First-principles data

PET-OMat-S (machine-learned potential) run on RuCo5 (C2/m), -1% biaxial strain in the (100) plane finished: mean atomic volume = 11.3 A^3/atom
PET-MAD-S 1.6 (machine-learned potential) run on Mo2 Nb1 W2 (Fmmm, No. 69), (100) biaxial strain, ε = +1% finished: mean atomic volume = 16.5 A^3/atom
DFT-PBEsol run on Al1 Cs1 Se1 Te1 (Fmmm, No. 69) finished: mean atomic volume = 32.8 A^3/atom
DFT-r2SCAN run on Fe4N (Pm-3m) (remark: doubtful) finished: mean atomic volume = 11.0 A^3/atom [experiment: Fe4N (P-43m): volume = 10.89 Å³/atom (diffraction)]